PET-OMat-S (machine-learned potential) run on Hf6CuGa2 in P-62m finished: volume = 20 Å³ per atom
PET-MAD-S 1.6+D3(BJ) (machine-learned potential) run on C8H12 in C2/c, monoclinic finished: volume = 8 Å³ per atom; vs measured: volume = 7.89 Å³/atom (133 K, diffraction)
PBEsol run on Nb3W2Mo3 in Immm, orthorhombic, (001) biaxial strain, ε = +1% finished: volume = 16 Å³ per atom
PBEsol run on MgY2SiO6 in R-3, rhombohedral finished: volume = 10 Å³ per atom
PBEsol run on Nb4Mo8IrRh3 in Cm, monoclinic, (001) biaxial strain, ε = +1.5% finished: volume = 16 Å³ per atom
SevenNet-l3i5 (machine-learned potential) run on BaYMn4P4 in P4/mmm, tetragonal, at 4.5 GPa finished: volume = 16 Å³ per atom
LDA run on Ba2CoLiN in P4/mmm finished: volume = 22 Å³ per atom
PET-MAD-S 1.6 (machine-learned potential) run on ordered Sn0.2Si0.8 in I-4m2, tetragonal, (001) biaxial strain, ε = +1% finished: volume = 23 Å³ per atom